Experiment gives Sr2TiO4 (I4/mmm) a volume of 13.58 Å³/atom (diffraction).
Q: What does r2SCAN meta-GGA give for Ruddlesden-Popper Sr2TiO4 (I4/mmm)?
A: The average volume per atom is 13.7 Å3/atom.

As measured, C4H6AuF6N2P (Pa-3) has a volume of 11.80 Å³/atom (90 K, diffraction).
Q: What does rVV10 give for C$_{4}$H$_{6}$AuF$_{6}$N$_{2}$P (No. 205)?
A: The average volume per atom is 11.4 Å3/atom.

Q: What does PET-OMat-S (machine-learned potential) give for Sn2Ge2SSe3 (Cmmm)?
A: The average volume per atom is 24.7 Å3/atom.

Q: What does r2SCAN meta-GGA give for GeSi2O6 (C222) (+0.8% biaxial strain in the (001) plane)?
A: The average volume per atom is 14.6 Å3/atom.

Q: What does MACE-MPA-0 (machine-learned potential) give for CdHgBe$_{2}$S$_{4}$ (No. 121)?
A: The average volume per atom is 19.8 Å3/atom.

Q: What does HSE06 hybrid DFT give for Ti$_{5}$MnRh$_{4}$ (No. 123)?
A: The average volume per atom is 14.3 Å3/atom.

Q: What does SevenNet-0 (machine-learned potential) give for Hf3ZrO8 (P-4m2)?
A: The average volume per atom is 11.4 Å3/atom.

Task: estimate the DFT (PBEsol) result for Ca$_{2}$Au$_{5}$Al$_{2}$ (No. 123) (-1% biaxial strain parallel to (100)).
Answer: average volume per atom 19.7 Å3/atom

Q: What does SevenNet-l3i5+D3(BJ) (machine-learned potential) give for MgCu2F12 (P-4m2)?
A: The average volume per atom is 13.7 Å3/atom.

Task: estimate the DFT (PBEsol) result for Am4AsP3 (Pm-3m).
Answer: average volume per atom 22.9 Å3/atom

Task: estimate the SevenNet-l3i5 (machine-learned potential) result for TiTe3 (P4/mmm).
Answer: average volume per atom 27.4 Å3/atom

In experiments on CaBi2Ta2O9 (Cmc21), the volume is 13.21 Å³/atom (diffraction).
Task: estimate the SevenNet-l3i5 (machine-learned potential) result for CaBi$_{2}$Ta$_{2}$O$_{9}$ (No. 139).
Answer: average volume per atom 13.7 Å3/atom